Simulation summary

According to DFT (PBEsol), h-scandium nitride (P6₃/mmc, No. 194) (remark: without LO-TO splitting) has a highest Γ-point phonon frequency of 502 cm-1. In the lab, ScN (Fm-3m) shows a highest zone-centre phonon of 340.7 cm⁻¹ (film, spectroscopic ellipsometry).
According to DFT (PBE), aluminum tantalate (R-3m, No. 166) (remark: without LO-TO splitting) has a highest Γ-point phonon frequency of 681 cm-1.
According to PET-OMat-S (machine-learned potential), HfWN₂ (P-3m1, No. 164) (remark: without LO-TO splitting) has a highest Γ-point phonon frequency of 509 cm-1.
At the DFT (PBEsol) level, digallium pentatelluride (I4/m, No. 87) (remark: without LO-TO splitting) shows a highest Γ-point phonon frequency of 227 cm-1.
At the PET-OMAD-S (machine-learned potential) level, Au₄BN₂Cl (P4/mmm, No. 123) (remark: without LO-TO splitting) shows a highest Γ-point phonon frequency of 1437 cm-1.
According to DFT (PBEsol), wurtzite magnesium sulfide ((0001) in-plane biaxial strain of -1.6%) (remark: without LO-TO splitting) has a highest Γ-point phonon frequency of 345 cm-1. Measurements on unstrained MgS (Fm-3m) find a highest zone-centre phonon of 240 cm⁻¹ (infrared spectroscopy).
At the DFT (PBEsol) level, MoRh (R-3m, No. 166) ((0001) biaxial strain, ε_∥ = +2%, ε_⊥ = 0) (remark: without LO-TO splitting) shows a highest Γ-point phonon frequency of 161 cm-1.
According to DFT (r2SCAN), LiRh₂As (Fm-3m, No. 225) (at 12 GPa) (remark: without LO-TO splitting) has a highest Γ-point phonon frequency of 470 cm-1.
At the DFT (PBEsol) level, tetragonal rutile tin dioxide ((001) in-plane biaxial strain of -1.6%) (remark: without LO-TO splitting) shows a highest Γ-point phonon frequency of 760 cm-1. In experiments on unstrained SnO2 (rutile, P42/mnm), the highest zone-centre phonon is 779.2 cm⁻¹ (powder, Raman).
At the MACE-MPA-0 (machine-learned potential) level, WIrO4 (Pmmm) (remark: doubtful: it relaxed to a cell whose proportions differ from the given one's by over 8%; without LO-TO splitting) shows a highest Γ-point phonon frequency of 581 cm-1.
According to PET-MAD-S 1.6+D3(BJ) (machine-learned potential), WMoO₄ (P-6m2, No. 187) (remark: without LO-TO splitting) has a highest Γ-point phonon frequency of 783 cm-1.
According to DFT (PBE), hcp palladium (P6₃/mmc, No. 194) (remark: without LO-TO splitting) has a highest Γ-point phonon frequency of 206 cm-1.
At the DFT (PBE) level, SbNiO₃ (R3, No. 146) (remark: without LO-TO splitting) shows a highest Γ-point phonon frequency of 538 cm-1.
At the PBE+D3(BJ) level, HfSSe (C2/m, No. 12) (applied [010]–[100] shear of +2.4%) (remark: without LO-TO splitting) shows a highest Γ-point phonon frequency of 309 cm-1.
According to PET-OMat-S (machine-learned potential), Ga₄PAs₃ (Amm2, No. 38) ((001) in-plane biaxial strain of -1.5%) (remark: without LO-TO splitting) has a highest Γ-point phonon frequency of 330 cm-1.
According to DFT (PBE), cubic perovskite strontium titanate ((001) in-plane biaxial strain of -1.5%) (remark: without LO-TO splitting) has a highest Γ-point phonon frequency of 542 cm-1. As measured, unstrained SrTiO3 (cubic perovskite, Pm-3m) has a highest zone-centre phonon of 546 cm⁻¹ (earlier experimental reports).